DFT results

- HgNaSe (C2/m, no. 12): DFT-PBEsol (remark: doubtful: it relaxed to a cell whose proportions differ from the given one's by over 8%) theoretical energy gap 1.24 eV
- Ca4Ag2InGa (R-3m), (11-20) surface, 13.0 Å film: DFT-PBEsol work function 3.21 eV
- (100) B11 AuTi surface (P4/nmm, no. 129), 9.9 Å film: DFT-HSE06 work function 3.64 eV
- ZrSnSe2S2 (P-4), neutral Sn vacancy (next to 4 Se), 24-atom cell, from the pure elements: DFT-PBEsol defect formation energy 1.70 eV
- (101) ZrMgN2 surface (I4_1/amd, no. 141), 8.0 Å film: DFT-r2SCAN theoretical minimum vertical band gap 2.042 eV
- WNbS4 (P2/m, no. 10): rev-vdW-DF2 electronic density of states near the Fermi level (within about 0.4 eV) 0.458 states/eV per atom, ΔH_mix relative to NbS2 (R-3m) and WS2 (R-3m) 1.485 meV per atom
- Ga7P4As2Sb (R3m, no. 160), Mg(Ga) (site 3 of 7), 1 in 21: r2SCAN+SOC (remark: doubtful: it includes the strain energy of another functional's geometry) ΔE_sub -0.07 eV
- AlPt3Mg2 (Cmmm, no. 65): SevenNet-0 (machine-learned potential) minimum optical phonon frequency ω_min at the Γ point (imaginary modes negative) 61.94 cm-1
- CdZn7SeTe7 (Pm): DFT-HSE06 theoretical widest gap in the density of states around EF 1.717 eV, theoretical occupied-unoccupied gap 1.717 eV
- YScAg4 (P4/mmm), (101) surface, 10.0 Å film: DFT (LDA) work function 4.48 eV
- Mn2GeBr6 (C2/m, no. 12), Se(Br) (next to 2 Ge and 1 Mn), 1 in 24: r2SCAN+rVV10 net magnetic moment of the simulation cell (spin only) 39 μ_B, maximum spin magnetic moment on a single atom 4.602 μ_B
- hexagonal GaTe (P63/mmc), Ge substituting for Te, 1 in 16: HSE06+D3(BJ) theoretical widest gap in the density of states around EF 0.934 eV, theoretical occupied-unoccupied gap 0.934 eV [measured: GaTe (P63/mmc): smallest direct gap 1.45 eV (film, optical transmission)]
- BaO, (10-10)-oriented film, about 8 Å thick, with Pb for the outermost Ba: DFT-HSE06 theoretical minimum vertical band gap 2.361 eV
- NaC (Immm, no. 71), Ba(Na), 1 in 16: DFT-HSE06 (remark: doubtful: it includes the strain energy of another functional's geometry) ΔE_sub 1.02 eV
- AgNiSr3 (P-1, no. 2), neutral Vac(Ni), 30-atom cell: r2SCAN+rVV10 electronic density of states near the Fermi level (within about 0.4 eV) 0.806 states/eV per atom
- Al2GaInSe6 (Cm, no. 8): r2SCAN+D3(BJ) mass per unit volume 4.851 g/cc, average nearest-neighbor distance 2.426 Å, cell length a 19.98 Å, length of lattice vector b 3.859 Å, c-axis lattice parameter 6.326 Å, lattice parameter β (conventional cell) 91.03 degrees
- BaAg2TiF8 (P2/m), neutral F vacancy (1-fold site), 36-atom cell: MGGAC net magnetic moment of the simulation cell (spin only) 0.991 μ_B, maximum spin magnetic moment on a single atom 0.842 μ_B
- Bi5SbSe2Te7 (Cm, no. 8): HSE06+D3 theoretical minimum vertical band gap 0.606 eV
- NiZr2AsP (P6_3/mmc, no. 194): DFT-r2SCAN electronic density of states near the Fermi level (within about 0.4 eV) 0.264 states/eV per atom
- montroydite (HgO), Mn(Hg), 1 in 16: r2SCAN+rVV10 (remark: doubtful) ΔE_sub -2.61 eV
- (11-20) CoFe5 surface (P-3m1, no. 164), 7.9 Å film: DFT-r2SCAN surface energy per unit area 2.59 J m⁻²
- (11-20) HfPbO3 surface (R-3, no. 148), 11.3 Å film: HSE12s VBM depth below vacuum 6.75 eV
- Ga6La3Si5Ge (R3, no. 146): r2SCAN+D3(BJ)+SOC electronic density of states near the Fermi level (within about 0.4 eV) 0.330 states/eV per atom
- Sn2Ca, (10-10)-oriented film, about 12 Å thick, with Ge for the outermost Sn: DFT-PBEsol (remark: doubtful) work function 4.27 eV
- L10 VIr (P4/mmm), (101) surface, 17.4 Å film: DFT-PBEsol electronic density of states near the Fermi level (within about 0.2 eV) 0.696 states/eV per atom
- Ba3La3As2PSe3 (Cm): MACE-MPA-0 (machine-learned potential) ΔHf -1.73 eV atom⁻¹
- MgPb3S3Se (R3m), As substituting for Se, 1 in 4: DFT-r2SCAN cell length a 4.087 Å, c-axis lattice parameter 41.14 Å, average distance from the impurity site to the 6 nearest atoms 2.951 Å, relative change in volume per atom -0.866 %
- rhombohedral BaTiO3 (R3m), Gd substituting for Ti, 1 in 7: DFT-PBEsol net magnetic moment of the simulation cell (spin only) 6 μ_B, maximum spin magnetic moment on a single atom 6.722 μ_B
- Ca3Zn2Ga (P4/mmm), (110) surface, 5.1 Å film: DFT-PBEsol (remark: doubtful) electronic density of states near the Fermi level (within about 0.2 eV) 0.756 states/eV per atom
- BiSnSbTe4, two-dimensional structure: HISS theoretical widest gap in the density of states around EF 1.064 eV, theoretical occupied-unoccupied gap 1.064 eV
- Ag4TeO4S (P213), C substituting for S, 1 in 4: DFT-r2SCAN cell length a 8.625 Å, average distance from the impurity site to the 4 nearest atoms 1.392 Å, relative change in volume per atom -3.971 %
- Sc3La3As2S (Cm, no. 8): DFT-PBEsol (remark: doubtful: the cell and its end members may not have kept one structure) ΔH_mix relative to Sc6As2S (C2/m) and La6As2S (C2/m) 40.71 meV per atom